First-principles data

Experimentally, EuHg (Pm-3m) has a volume of 29.21 Å³/atom (diffraction). PET-OMat-S (machine-learned potential) gives EuHg (Pm-3m) (started as Pnma) a volume of 29.6 Å³/atom.
Experimentally, HfS3 (monoclinic ZrSe3-type, P21/m) has a smallest direct gap of 2.3 eV (nanostructure, UV-vis-NIR absorption). HSE06+D3 predicts that HfS3 (hafnium trisulfide) (Cmcm) (+2% biaxial strain in the (010) plane) has a calculated smallest direct gap of 1.897 eV, an energy relative to the unstrained cell of 7.275 meV/atom and a mean in-plane stress, positive in tension of 2.856 GPa.
GGA-PBEsol predicts that Pb2FeSbO6 (Fm-3m) (remark: not the ground state; doubtful) has a hole mass (harmonic mean over directions) of 0.680 m_e.
PET-OMAD-S (machine-learned potential) predicts that CuCd2ScTe4 (Ama2) has a volume of 31.8 Å³/atom.
PET-MAD-S 1.6 (machine-learned potential) gives CsNaCd2Sb2 (P-3m1) (+3% uniaxial strain along [1-100]) an energy relative to the unstrained cell of 4.055 meV/atom and a uniaxial stress, positive in tension of 1.247 GPa.
SCAN+rVV10 predicts that GaSCl (Amm2) (-0.75% biaxial strain in the (001) plane) has a calculated smallest direct gap of 3.018 eV.
Experiment gives Se (hexagonal, P3121) a bulk modulus of 9.1 GPa (298 K). GGA-PBEsol gives Se (Pm-3m) a bulk modulus of 81 GPa.
MACE-MPA-0 (machine-learned potential) gives CsScS2 (P6_3/mmc) (remark: without LO-TO splitting) a highest zone-center phonon frequency of 360 cm-1.
LDA gives BaVO3 (Pm-3m) (+3% uniaxial strain along [111]) (remark: doubtful) a largest spin moment on one atom of 0.000 μB.
r2SCAN+SOC gives Sr6IrO (P-31m) (-0.8% uniaxial strain along [0001]) a volume of 40.1 Å³/atom.
BEEF-vdW gives Rh3Cu7 (Cm) a density of states within about 0.2 eV of the Fermi level of 0.769 states/eV per atom.
HSE06 predicts that tialite (aluminum titanate) (-2.4% biaxial strain in the (001) plane) has a calculated band gap of 4.83 eV.